Simulation summary

In the lab, unstrained SiC (4H, P63mc) shows a = 3.079, c = 10.073 Å and a density of 3.21 g/cm³. At the DFT-PBE level, 4H-silicon carbide (+1% axial strain in the [0001] direction) shows a lattice constant a of 3.092 Å, a lattice constant c of 10.23 Å, a density of 3.145 g/cm³, a mean distance to the nearest neighbour of 1.897 Å, a shortest distance from C to its first shell of neighbours of 1.896 Å and a longest distance from C to its first shell of neighbours of 1.919 Å.

Measurements on unstrained CaCd2P2 (CaAl2Si2 type, P-3m1) find a = 4.277, c = 7.031 Å (X-ray diffraction) and a density of 4.87 g/cm³ (X-ray density, X-ray diffraction). At the DFT-PBEsol level, CaCd2P2 (P-3m1) (under biaxial strain of -2% in the (0001) plane) shows a lattice constant a of 4.167 Å, a lattice constant c of 7.031 Å, a density of 5.134 g/cm³, a mean distance to the nearest neighbour of 2.639 Å, a shortest distance from Ca to its first shell of neighbours of 2.929 Å and a longest distance from Ca to its first shell of neighbours of 2.929 Å.

As measured, NiPS3 (monoclinic layered, C2/m) has a = 5.815, b = 10.087, c = 6.627 Å (powder XRD, on the paper's own axes). At the PBE+D3(BJ) level, nickel phosphorus trisulfide (C2/m) (+3.6% axial strain in the [010] direction) (remark: not the ground state) shows a lattice constant a of 5.706 Å, a lattice constant b of 10.33 Å, a lattice constant c of 6.390 Å, a density of 3.423 g/cm³, a mean distance to the nearest neighbour of 2.123 Å and a shortest distance from S to its first shell of neighbours of 2.048 Å.

Measurements on InP (F-43m) find a = 5.869 Å (cubic) and a density of 4787 kg/m³ (cubic -43m). At the DFT-PBE level, zinc-blende InP (F-43m) shows a lattice constant a of 5.954 Å, a density of 4.587 g/cm³ and a mean distance to the nearest neighbour of 2.578 Å.